- SrAl2Po4 in I422, no. 97: rev-vdW-DF2 calculated band gap 0.78 eV
- FrCsRhF5 in Pmmm, no. 47: HSE calculated band gap 2.57 eV
- Pd5Ge in C2/m, no. 12, using the Ni5Ge cell parameters: GGA-PBEsol calculated band gap 0.00 eV
- ZrAl3-type Pd3In, (100) plane strained biaxially by -1%: HSE calculated band gap 0.00 eV
- Pb2SnSSe2 in I4mm, no. 107: rev-vdW-DF2 calculated band gap 0.36 eV
- MAX-phase Mo2GaC, (0001) plane strained biaxially by +2%: HSEsol calculated band gap 0.00 eV; vs observed: unstrained Mo2GaC (P63/mmc): band gap 0 eV (a metal, no gap)
- CaMgZnAl in F-43m, at 6 GPa: OFR2 calculated band gap 0.00 eV
- alpha-carbon monoxide, at 1.5 gigapascals: rVV10 calculated band gap 5.36 eV
- Cu2TeBr6 in R-3, no. 148, under uniaxial strain of +2.4% in the [1-100] direction: M05 calculated band gap 3.48 eV
- ZnSbS3 in C2/m: HSE06+D3(BJ) (remark: doubtful: it relaxed to a cell whose proportions differ from the given one's by over 8%) calculated band gap 1.16 eV
- ordered K3AuI0.5Br1.5 in C2, no. 5: DD-r²SCANH calculated band gap 5.19 eV
- Ba2LaAsO6 in Fm-3m, no. 225: GW (G0W0 from HSE06) calculated band gap 6.22 eV